Computed values

Crystal  Space group  System  Method  Remark  Result  measured
Co8Ta3Ti  #115  -  DFT (PBEsol)  -  formation energy -0.28 eV per atom  -
O4SiTi  #3  -  DFT (PBEsol)  -  volume 15.9 Å³ per atom  -
α-SiZr  -  -  DFT (PBEsol)  -  lattice constant a 6.944 Å; lattice constant b 3.772 Å; lattice constant c 5.279 Å; density 5.731 g/cm³; mean distance to the nearest neighbour 2.587 Å; shortest distance from Si to its first shell of neighbours 2.458 Å  a = 6.993, b = 3.784, c = 5.3 Å (powder, Debye-Scherrer XRD, on the paper's own axes), density 5.66 g/cm³ (FeB type)
CGe7  #215  -  DFT (PBEsol)  without LO-TO splitting  highest zone-center phonon frequency 504 cm⁻¹  -
BiMnS3  C2/m  +0.75% biaxial strain in the (010) plane  DFT-LDA  -  largest spin moment on one atom 2.922 μB  -
BiO6Sr2Ta  #25  -  DFT (PBEsol)  -  calculated band gap 1.76 eV  -
NSc  #225  +2% [111] uniaxial strain, lateral dimensions fixed  DFT-LDA  -  mean distance to the nearest neighbour 2.229 Å; shortest distance from N to its first shell of neighbours 2.229 Å; longest distance from N to its first shell of neighbours 2.229 Å  -
BaBiCdF  #129  ε_[001] = -2%, uniaxial  PET-MAD-S 1.6 (machine-learned potential)  -  volume 26.8 Å³ per atom  -
AlCuNb2  #47  +1% (001) biaxial strain, out-of-plane dimension fixed  r2SCAN meta-GGA  doubtful  mean Fermi velocity 3.636 10⁵ m/s  -
AlAs4Ga3  #38  pressurized to 4 GPa  DFT (PBE)  -  volume 22.6 Å³ per atom  -
AlLi3SrTe4  #215  (001) in-plane biaxial strain of -2%  HSEsol  -  calculated band gap 2.15 eV  -
LuO7ScSi2  #5  (010) in-plane biaxial strain of +0.8%  DFT (PBE)  -  energy relative to the unstrained cell 1.259 meV/atom; mean in-plane stress, positive in tension 2.063 GPa  -
Cl6GeK2Sn  #6  (100) in-plane biaxial strain of +1.5%  r2SCAN meta-GGA  doubtful  hole mass (harmonic mean over directions) 0.932 m_e  -
La2ScInO6  Fm-3m  -  SevenNet-l3i5 (machine-learned potential)  -  lowest optical phonon at the zone centre (negative if imaginary) -272.6 cm⁻¹  -
C5Ga3Rb  #38  -  DFT (PBEsol)  -  density of states within about 0.2 eV of the Fermi level 0.329 states/eV per atom  -
HfO4Si  #69  ε_[010] = -1.6%, uniaxial  DFT (PBEsol)  -  hole mass (harmonic mean over directions) 1.800 m_e; energy relative to the unstrained cell 1.019 meV/atom; uniaxial stress, positive in tension -0.814 GPa  -